DFT results

crystal  symmetry  system  method  result  experiment
γ-lithium aluminate  -  -0.5% biaxial strain in the (001) plane  PBEsol  volume 10 Å³ per atom  unstrained LiAlO2 (P41212): volume = 10.52 Å³/atom (diffraction)
monoclinic SnSi₃C₂Ge₂  Cm  -1% uniaxial strain along [001]  PBEsol  longest distance from C to its first shell of neighbours 2.222 Å; mean transverse strain 0.271 %  -